Simulation summary

PBEsol run on Mn2STe (R-3m) finished: Fermi-surface average of v_F = 2.237 10⁵ m/s, largest atomic spin magnetic moment = 3.687 μ_B
optB88-vdW run on Li3AsO4 (Pmn21), +2.4% uniaxial strain along [001] finished: calculated electronic band gap = 4.20 eV
MACE-MPA-0+D3(BJ) (machine-learned potential) run on Sc3In2AlN6 (C2/m), -1.6% biaxial strain in the (001) plane finished: strain energy per atom = 7.283 meV/atom, average in-plane stress (tensile positive) = -6.703 GPa
PBEsol run on Cs2CdSe2O6 (R-3m) finished: calculated electronic band gap = 3.74 eV
PBE+U run on Tl2InCrF6 (Fm-3m) finished: formation energy per atom = -2.44 eV atom⁻¹
rev-vdW-DF2 run on AuFeOS (R3m), +2.4% biaxial strain in the (0001) plane finished: largest atomic spin magnetic moment = 1.739 μ_B, strain energy per atom = 10.83 meV/atom, average in-plane stress (tensile positive) = 4.797 GPa
PBE run on Ga3N2As (Imm2), +2.25% shear strain between [100] and [010] finished: electronic density of states near the Fermi level (within about 0.2 eV) = 0.048 states/eV per atom, strain energy per atom = 1.037 meV/atom, τ_shear = 0.984 GPa
r2SCAN run on In2GeSiO7 (Cm), -0.75% biaxial strain in the (100) plane finished: strain energy per atom = 0.944 meV/atom, average in-plane stress (tensile positive) = -1.628 GPa
PBEsol run on FeCo2NiGe8 (P4/mmm), at 4 GPa finished: V/N = 14.3 Å³ per atom
PBE run on FeZnO2 (C2/m) (remark: not the ground state; doubtful: it includes the strain energy of another functional's geometry) finished: formation energy per atom = -1.00 eV atom⁻¹
LDA run on ordered GaSe0.5S0.5, two-dimensional crystal finished: a = 3.616 angstrom, nearest-neighbor distance averaged over all atoms = 2.369 angstrom, vertical height h between the lowest and highest atoms = 4.644 angstrom, distance from gallium to the closest atom in its first coordination shell = 2.332 angstrom, longest Ga–X distance (X = first-shell neighbor) = 2.410 angstrom
r2SCAN run on Sr4MnFeO6 (Cc) finished: net spin moment = 0.08 μB/atom
MACE-MPA-0 (machine-learned potential) run on AgAlSSe (R3m) finished: C44 = 8.88 GPa, Poisson's ratio from the Hill-averaged bulk and shear moduli = 0.395, aggregate compressional wave velocity V_P = 3.758 km s⁻¹, speed of sound (shear waves, polycrystal) = 1.567 km s⁻¹, θ_D from the mean sound velocity = 182.4 K
PBE+D3(BJ) run on Si8C3Ge5 (Cm), -1.2% biaxial strain in the (001) plane finished: electronic density of states near the Fermi level (within about 0.4 eV) = 0.166 states/eV per atom
r2SCAN run on zirconium(IV) sulfide (P2_1/c) finished: V/N = 20.7 Å³ per atom
r2SCAN run on AuCoSn2 (P3m1) finished: V/N = 19.4 Å³ per atom
PBEsol run on Au5Pd3Sn8 (P-3m1), -1.5% biaxial strain in the (0001) plane finished: electronic density of states near the Fermi level (within about 0.4 eV) = 0.355 states/eV per atom, strain energy per atom = 4.132 meV/atom, average in-plane stress (tensile positive) = -2.115 GPa
PET-MAD-S 1.6 (machine-learned potential) run on R8 Ge (R-3) finished: V/N = 20.9 Å³ per atom [experiment: Ge (Fd-3m): volume 22.63 Å³/atom (diffraction)]
LAK run on NaAg2PS4 (I-42m) finished: average electron effective mass = 0.30 m0
PW91 run on GeSi2 (P3m1), +1% uniaxial strain along [0001] finished: average electron effective mass = 0.28 m0
PBE run on ζ′-Au5Sn, +2% uniaxial strain along [11-20], other dimensions held finished: electronic density of states near the Fermi level (within about 0.2 eV) = 0.296 states/eV per atom, strain energy per atom = 2.989 meV/atom, axial stress under uniaxial loading (tensile positive) = 2.523 GPa
GFN1-xTB (tight binding) run on ordered W0.75Mo0.25S2 (P-6m2), +0.75% shear strain between [1-100] and [0001] finished: average electron effective mass = 0.89 m0
LDA run on Mo4S3Se2Te3 (Pm), +2% biaxial strain in the (001) plane finished: calculated direct band gap = 0.934 eV
PBEsol run on gamma-magnesium dihydride, +2% biaxial strain in the (001) plane finished: average electron effective mass = 0.41 m0